DFT results

Formula & Space group & Case & Functional & Remark & Result & experiment \\
\hline
ZrPd₅ & F4̄3m, cubic & - & PET-OMat-S (machine-learned potential) & - & G_VRH 59.36 GPa; VRH Young's modulus 158.4 GPa; single-crystal elastic constant C11 227.9 GPa; single-crystal elastic constant C12 124.4 GPa; single-crystal elastic constant C44 65.05 GPa & - \\
rhombohedral BaTiO₃ & R3m, rhombohedral & +1.5% [0001] uniaxial strain & DFT-PBEsol & - & strain energy per atom 1.852 meV per atom; uniaxial tensile stress (negative in compression) 3.384 GPa & - \\
Al₃AsSb₂ & P3m1, trigonal & - & DFT-PBE & - & minimum optical phonon frequency ω_min at the Γ point (imaginary modes negative) 47.34 1/cm & - \\
TiWAl₄ & F222, orthorhombic & - & DFT-PBE & - & magnetic moment 0.15 μ_B/atom & - \\
LaYPt₄Si₄ & Cmmm, orthorhombic & - & optB88-vdW & - & density of states within about 0.2 eV of the Fermi energy 0.365 states/eV per atom & - \\
Pb₇SeTe₆ & C2/m, monoclinic & +1.6% biaxial strain parallel to (001) & DFT-PBEsol & - & longest Pb bond length in the first coordination shell 3.289 Å; relative change in the (001) interplanar spacing -1.388 % & - \\
Sr₂CuAsO₆ & Fm3̄m, cubic & - & DFT-PBEsol & - & mean atomic volume 11.3 Å^3/atom & - \\
wurtzite InN & P6₃mc, hexagonal & - & hybrid DFT (HSE06) & - & computed band gap 0.68 eV & band gap 0.7 eV (approximate) \\
MnIn2TiO6 & P-6m2 & - & DFT-PBEsol & - & magnetic moment 0.36 μ_B/atom & - \\
CdBe₂N₂ & P3̄m1, trigonal & - & PET-MAD-S 1.6 (machine-learned potential) & - & B0 183 GPa & - \\
alpha-W & - & - & DFT-PBEsol & - & mean atomic volume 15.5 Å^3/atom & volume 15.85 Å³/atom (298 K, diffraction) \\
Hf₂ZrTi₃N₆ & Cm, monoclinic & - & DFT-PBEsol & - & ΔHf -1.93 eV per atom & - \\
ScPb₂TaO₆ & Amm2, orthorhombic & -2% biaxial strain parallel to (001) & PET-OMat-S (machine-learned potential) & without LO-TO splitting & highest optical phonon frequency at Γ 768 1/cm & unstrained ScPb2TaO6 (Fm-3m): highest zone-centre phonon 830 cm⁻¹ (Raman scattering) \\
TaV₂N₃ & P6̄m2, hexagonal & - & rev-vdW-DF2 & - & ΔHf -1.40 eV per atom & - \\
YScGaN₃ & I4mm, tetragonal & at the lattice parameters of YScInN₃ & DFT-PBEsol & - & minimum optical phonon frequency ω_min at the Γ point (imaginary modes negative) -223.3 1/cm & - \\
Mo₂SSe₂Te & P3m1, trigonal & - & PBE+D3(BJ) & - & mean atomic volume 20.0 Å^3/atom & - \\